Simulation summary

Calculations on a (100)-oriented slab of Mg₂Ir₃Zn₆ (thickness ≈ 9 Å, indices referred to the ordered cell, Cd substituted for the outermost Mg) with hybrid DFT (HSE06) yield a calculated band gap of 0.00 eV.

Calculations on the (10-10) facet of LaCuIn (P-62m) (slab thickness = 12.9 Å) with DFT (r2SCAN) yield a work function of 2.77 eV.

Calculations on CaCu₃Ge₄O₁₂ (Im-3) with MACE-MPA-0 (machine-learned potential) yield a shear modulus (Hill average) of 105.7 GPa, a Young's modulus (Hill average) of 266.6 GPa, an elastic constant C11 of 325.1 GPa, an elastic constant C12 of 115.9 GPa, an elastic constant C44 of 106.5 GPa and a Poisson's ratio (Hill average) of 0.261.

With hybrid DFT (HSE06), we obtain for a neutral vacancy on the zinc sublattice in Hf₄ZnN₂ (P2₁/m) (28 atoms/cell) a density of states within about 0.4 eV of the Fermi level of 0.244 states/eV per atom.

Calculations on the (110) surface of Cs5AuBr4 (I4/mmm) (14.4 Å film) with DFT (r2SCAN) yield an ionization potential of 4.84 eV.

With hybrid DFT (HSE06), we obtain for LaLuO₃ (P6₃/mmc) a volume of 16.2 Å³/atom.

Calculations on phosphorus substituting for tellurium (site 1 of 3) in Mg₂CdTe₃ (Cc) (substitution level 1/18) with DFT (r2SCAN) yield a substitution energy of 2.15 eV.

With hybrid DFT (HSE06), we obtain for the (11-20) facet of Zr₄C₂TeSe (P-6m2) (slab thickness = 3.5 Å) a density of states within about 0.2 eV of the Fermi level of 0.587 states/eV per atom.

With hybrid DFT (HSE06), we obtain for the (110) facet of MnP-type PdSi (Pnma) (slab thickness = 5.8 Å) a work function of 4.78 eV.

With DFT-PBEsol, we obtain for Zn2HfO4 (Imma) a calculated widest gap near the Fermi level of 2.088 eV and a calculated gap between filled and empty levels of 2.088 eV.

With DFT-PBEsol, we obtain for the (11-20) facet of LuAuSi (P-6m2) (slab thickness = 6.4 Å) a surface energy of 1.56 J/m2.

With PET-OMat-S (machine-learned potential), we obtain for a neutral copper-on-chromium antisite defect in CuZnCr₄S₈ (I-4m2) (28-atom simulation cell, with respect to the elemental phases) a formation energy of 2.24 eV.

With DFT (r2SCAN), we obtain for the (11-20) facet of InGaNAs (P3m1) (slab thickness = 5.6 Å) a surface energy of 0.73 J/m2.

Calculations on UPtGa₅ (P4/mmm) with WC (remark: not the ground state) yield a density of states within about 0.4 eV of the Fermi level of 0.947 states/eV per atom.

With DFT (r2SCAN), we obtain for the (100) surface of Sc3Pd2 (P4/mbm) (3.6 Å film) a surface energy of 1.54 J/m2.

Calculations on a neutral gallium-on-indium antisite defect (next to 2 As and 2 P) in In₃Ga₂PAs₄ (Cm) (30-atom simulation cell, with respect to the elemental phases) with PET-OMat-S (machine-learned potential) yield a formation energy of -0.14 eV.

With SOGGA, we obtain for ScPt₅Zn₄ (P4/mmm) a density of states within about 0.2 eV of the Fermi level of 0.325 states/eV per atom.

With DFT-PBEsol, we obtain for Fe substituting for Co in CoPt3 (P-6m2) (1 in 9) a density of states within about 0.4 eV of the Fermi level of 1.109 states/eV per atom, a spin polarisation near the Fermi level of -37.46 %, a net spin moment of the cell of 27.46 μB and a largest spin moment on one atom of 3.115 μB.

Calculations on a sheet of Bi2Sb2S3Se3 with HISS (remark: doubtful) yield an ionization potential of 6.04 eV.

Calculations on the (110) facet of WMoSi₂ (P4mm) (slab thickness = 6.7 Å) with HSEsol yield a calculated band gap of 0.00 eV.

With DFT-PBEsol, we obtain for CoNi₂Au₃Sn₆ (C2/m) a volume of 19.1 Å³/atom.

With DFT-PBEsol, we obtain for Ga5NPAs3 (Imm2) an elastic Debye temperature of 372.5 K.

With DFT-PBEsol, we obtain for the (111) surface of AuCu3-type UPb3 (Pm-3m) (10.9 Å film) (remark: not the ground state; doubtful) a mean distance to the nearest neighbour of 3.212 Å, a distance between the film's outermost nuclei of 8.501 Å and a shortest distance between two atoms of 3.150 Å.

Calculations on the (010) facet of Ta₂NiGe (P2₁/m) (slab thickness = 7.2 Å) with DFT-PBEsol yield a density of states within about 0.2 eV of the Fermi level of 0.891 states/eV per atom.

Experiment gives MoSi2 (I4/mmm) a volume of 13.42 Å³/atom (diffraction). With DFT (r2SCAN), we obtain for MoSi₂ (Pnma) a volume of 14.1 Å³/atom.

With hybrid DFT (HSE06), we obtain for a neutral Pt vacancy (next to 8 Ni and 4 Pt) in NiPt (C2/m) (32-atom cell, Ni-rich) (remark: doubtful: it includes the strain energy of another functional's geometry) a formation energy of 0.21 eV.

Experiment gives UO3 (P-3m1) a band gap of 2.26 eV (film, UV-vis spectroscopy). With revM11, we obtain for chlorine substituting for oxygen (2-fold site) in alpha-UO₃ (P-3m1) (substitution level 1/27) (remark: doubtful: the cells may differ in a second way, such as a distortion that only some of them made, so their differences needn't come from the stated change) a calculated widest gap near the Fermi level of 7.437 eV and a calculated gap between filled and empty levels of 7.437 eV.

With DFT (r2SCAN), we obtain for vanadium substituting for zinc (site 3 of 3) in α-Zn₃P₂ (substitution level 1/24) a lattice constant a of 8.026 Å, a lattice constant c of 11.35 Å, a mean distance from the doped site to its 3 nearest neighbours of 2.461 Å and a change in volume per atom of -0.019 %.

Calculations on arsenic substituting for silicon in Nb₄SiC₂P (P-6m2) (substitution level 1/4) with PBEsol+DMFT yield a largest lasting moment of a d shell in the paramagnet of 0.060 μB and a largest instantaneous moment of a d shell of 1.688 μB.

Calculations on the (010) surface of AuSnInSe3 (Cmcm) (13.9 Å film) with PET-OMat-S (machine-learned potential) yield a surface energy of 0.15 J/m2.

Calculations on tungsten substituting for cobalt (6-fold site) in Hf₄Co₇Ge₆ (Im-3m) (substitution level 1/14) with hybrid DFT (HSE06) yield a substitution energy of -0.25 eV.

With vdW-DF-cx, we obtain for Pb substituting for Sn (next to 4 S and 2 Se) in ZrSnS3Se (C2/m) (1 in 4) (remark: doubtful: it includes the strain energy of another functional's geometry) a substitution energy of 1.09 eV.